We ran PBE+D3(BJ) on CdCl2 (No. 166) (+2.4% strain along [11-20], no Poisson relaxation) and found that its theoretical bandgap energy is 3.35 eV. When unstrained CdCl2 (R-3m) is measured, the band gap is 6.4 eV (single crystal, near-normal-incidence reflectance). When gamma-TiAl (No. 123) (under 15 GPa pressure) is calculated with DFT-PBEsol, the volume is 14.2 A^3/atom. We ran DFT-PBE on wurtzite ZnS (-3% (0001) biaxial strain, out-of-plane dimension fixed) and found that its average electron effective mass is 0.19 m0. As measured, unstrained ZnS (P63mc) has an electron mass of 0.28 m_e (experimental value quoted from Madelung's 1992 compilation). We ran DFT-PBEsol on ScAuO2 (No. 194) and found that its volume is 13.6 A^3/atom.